Computed values

1. Mg2Sc6N [Fm-3m]: hybrid DFT (HSE06) volume 21 Å³ per atom
2. zirconium(III) nitride [P-62m], ε_biax = +2.4% in the (0001) plane: DFT-PBEsol volume 13 Å³ per atom [measured: unstrained ZrN (Fm-3m): volume 11.99 Å³/atom (diffraction)]
3. chalcopyrite GaAlAs2: mBEEF volume 23 Å³ per atom
4. NbWSnP [Imm2]: r²SCAN+D3(BJ)-ATM volume 18 Å³ per atom
5. germylpotassium [R3m]: hybrid DFT (HSE06) volume 18 Å³ per atom
6. Pb3MgSe2Te2 [R3m], ε_biax = -1% in the (10-10) plane: hybrid DFT (HSE06) volume 29 Å³ per atom
7. SiGeO4 [I-4], 1 + 1 superlattice: vdW-DF-cx volume 15 Å³ per atom
8. VMoIrCu [Pmmm]: DFT (LDA) volume 13 Å³ per atom
9. Al8P4As3Sb [P3m1]: r²SCAN-L volume 22 Å³ per atom
10. Au3Al [P6_3/mmc]: SevenNet-0 (machine-learned potential) volume 17 Å³ per atom
11. BaSrCa2I8 [Immm]: DFT (r2SCAN) volume 48 Å³ per atom
12. silver aluminum ditelluride [I-42d], uniaxially strained by -0.8% along [110]: r²SCAN+SOC volume 31 Å³ per atom [measured: unstrained AgAlTe2 (I-42d): volume 29.31 Å³/atom (diffraction)]